Calculated properties

| compound | case | observed | theory | calculated band gap [eV] |
|---|---|---|---|---|
| CuAu-I-type PtMn | +2.25% biaxial strain in the (110) plane, other dimensions held | unstrained PtMn (P4/mmm): band gap 0 eV (metallic, no gap) | optB88-vdW | 0.0 |